Simulation summary

- PbSe (Cmcm): rev-vdW-DF2 crystal density 8.280 g/cc, mean distance to the closest neighbouring atom 2.846 Å, unit-cell edge length a 4.282 Å, lattice constant b 11.99 Å, lattice parameter c 4.472 Å, smallest separation between any lead atom and another atom 2.846 Å [expt.: PbSe (rock salt, Fm-3m): density = 8.3 g/cm³ (300 K)]
- MoC (P3m1): DFT (LDA) crystal density 7.833 g/cc, mean distance to the closest neighbouring atom 2.027 Å, unit-cell edge length a 3.505 Å, lattice parameter c 21.51 Å, avg. NN distance at the Mo site (4 neighbors) 2.045 Å [expt.: MoC (phase not stated): density = 8.48 g/cm³ (pycnometry)]
- cubic ReWO6 (No. 225): DFT (PBE) crystal density 6.976 g/cc, mean distance to the closest neighbouring atom 1.897 Å, unit-cell edge length a 7.627 Å, avg. NN distance at the Re site (6 neighbors) 1.894 Å
- trigonal NbTiN2 (No. 150): DFT (PBEsol) crystal density 6.521 g/cc, mean distance to the closest neighbouring atom 2.041 Å, unit-cell edge length a 5.117 Å, lattice parameter c 5.686 Å, d_avg (Ti site to first-shell neighbours) 2.097 Å
- elpasolite cesium silver antimony chloride, +3% biaxial strain in the (001) plane: DFT (PBEsol) crystal density 3.846 g/cc, mean distance to the closest neighbouring atom 2.837 Å, minimum distance from Cl to its nearest neighbors 2.529 Å, longest Cl bond length in the first coordination shell 2.781 Å, strain component in the direction normal to (001) -2.289 %
- trigonal Ga2InAs3 (No. 156): DFT (PBEsol) crystal density 5.403 g/cc, mean distance to the closest neighbouring atom 2.479 Å, unit-cell edge length a 4.104 Å, lattice parameter c 10.09 Å, avg. NN distance at the As site (4 neighbors) 2.518 Å
- cubic CoEu3O4 (No. 221): DFT (PBE) crystal density 8.110 g/cc, mean distance to the closest neighbouring atom 2.456 Å, unit-cell edge length a 4.912 Å, avg. NN distance at the Co site (6 neighbors) 2.456 Å
- cubic InTi3N (No. 221), +2.25% uniaxial strain along [110]: DFT (PBEsol) crystal density 6.295 g/cc, mean distance to the closest neighbouring atom 2.242 Å, minimum distance from N to its nearest neighbors 2.045 Å, longest N bond length in the first coordination shell 2.096 Å, mean lateral strain ε_lat -0.854 % [expt.: unstrained InTi3N (cubic, Pm-3m): density = 6.15 g/cm³ (X-ray density)]
- monoclinic Al2GeSiO7 (No. 8): DFT (r2SCAN) crystal density 3.861 g/cc, mean distance to the closest neighbouring atom 1.696 Å, unit-cell edge length a 6.350 Å, lattice constant b 7.811 Å, lattice parameter c 4.915 Å, lattice angle β of the conventional cell 109.8 deg
- monoclinic VTi2ZrO8 (No. 8): DFT (r2SCAN) crystal density 4.026 g/cc, mean distance to the closest neighbouring atom 1.863 Å, unit-cell edge length a 12.48 Å, lattice constant b 3.803 Å, lattice parameter c 6.652 Å, lattice angle β of the conventional cell 107.0 deg
- monoclinic SnCd2SiN4 (No. 7): DFT (PBE) crystal density 6.319 g/cc, mean distance to the closest neighbouring atom 1.964 Å, unit-cell edge length a 5.572 Å, lattice constant b 7.054 Å, lattice parameter c 5.718 Å, lattice angle β of the conventional cell 90.02 deg
- cubic Fe4AlLiSe8 (No. 216): DFT (PBEsol) crystal density 5.790 g/cc, mean distance to the closest neighbouring atom 2.371 Å, unit-cell edge length a 10.07 Å, avg. NN distance at the Fe site (6 neighbors) 2.393 Å
- hexagonal SnSSe (No. 187): PBE+D3(BJ) crystal density 5.563 g/cc, mean distance to the closest neighbouring atom 2.725 Å, unit-cell edge length a 3.721 Å, lattice parameter c 11.44 Å, avg. NN distance at the Sn site (6 neighbors) 2.725 Å
- hexagonal GaSc7N8 (No. 187): DFT (PBEsol) crystal density 3.982 g/cc, mean distance to the closest neighbouring atom 2.118 Å, unit-cell edge length a 3.668 Å, lattice parameter c 17.77 Å, avg. NN distance at the Sc site (4 neighbors) 2.141 Å
- sphalerite zinc telluride, +1.5% biaxial strain in the (001) plane: DFT (PBE) crystal density 5.353 g/cc, mean distance to the closest neighbouring atom 2.690 Å, minimum distance from Te to its nearest neighbors 2.690 Å, longest Te bond length in the first coordination shell 2.690 Å, strain component in the direction normal to (001) -1.609 % [expt.: unstrained ZnTe (F-43m): density = 5.7 g/cm³ (300 K)]
- hexagonal VZr2N3 (No. 187): DFT (PBE) crystal density 6.815 g/cc, mean distance to the closest neighbouring atom 2.218 Å, unit-cell edge length a 3.015 Å, lattice parameter c 8.522 Å, avg. NN distance at the Zr site (6 neighbors) 2.298 Å
- Sn4SSe2Te (Pmmm): DFT (PBEsol) crystal density 6.156 g/cc, mean distance to the closest neighbouring atom 2.935 Å, unit-cell edge length a 4.217 Å, lattice constant b 6.021 Å, lattice parameter c 8.419 Å, avg. NN distance at the Sn site (6 neighbors) 2.991 Å
- cubic ZnFe5O8 (No. 216), -1.2% uniaxial strain along [110]: DFT (PBE) crystal density 5.199 g/cc, mean distance to the closest neighbouring atom 1.960 Å, minimum distance from Zn to its nearest neighbors 1.963 Å, longest Zn bond length in the first coordination shell 1.965 Å, mean lateral strain ε_lat 0.406 %
- rhombohedral Bi8Te9 (No. 166): PBE+D3(BJ) crystal density 8.216 g/cc, mean distance to the closest neighbouring atom 3.100 Å, unit-cell edge length a 4.408 Å, lattice parameter c 101.6 Å, d_avg (Bi site to first-shell neighbours) 3.141 Å [expt.: a = 4.425 Å (powder XRD)]
- tetragonal NbFeSn2O6 (No. 123): DFT (PBEsol) crystal density 6.607 g/cc, mean distance to the closest neighbouring atom 2.080 Å, unit-cell edge length a 3.934 Å, lattice parameter c 7.828 Å, avg. NN distance at the Sn site (12 neighbors) 2.787 Å
- orthorhombic Al4GaSb5 (No. 44): DFT (LDA) crystal density 4.565 g/cc, mean distance to the closest neighbouring atom 2.643 Å, unit-cell edge length a 4.330 Å, lattice constant b 21.63 Å, lattice parameter c 6.109 Å, avg. NN distance at the Sb site (4 neighbors) 2.649 Å
- monoclinic GaAg2LuO4 (No. 12): DFT (PBE) crystal density 7.688 g/cc, mean distance to the closest neighbouring atom 2.077 Å, unit-cell edge length a 12.63 Å, lattice constant b 3.249 Å, lattice parameter c 5.577 Å, lattice angle β of the conventional cell 98.13 deg
- C49 zirconium disilicide: DFT (PBE) crystal density 4.854 g/cc, mean distance to the closest neighbouring atom 2.584 Å, unit-cell edge length a 3.705 Å, lattice parameter c 3.680 Å, avg. NN distance at the Zr site (10 neighbors) 2.817 Å [expt.: density = 4.9 g/cm³ (300 K), a = 3.697, b = 14.74, c = 3.666 Å (powder, Debye-Scherrer X-ray diffraction, on the paper's own axes)]
- FeAsCl (Pmn21): DFT (PBEsol) crystal density 5.862 g/cc, mean distance to the closest neighbouring atom 2.250 Å, unit-cell edge length a 3.389 Å, lattice constant b 5.721 Å, lattice parameter c 4.856 Å, avg. NN distance at the As site (3 neighbors) 2.251 Å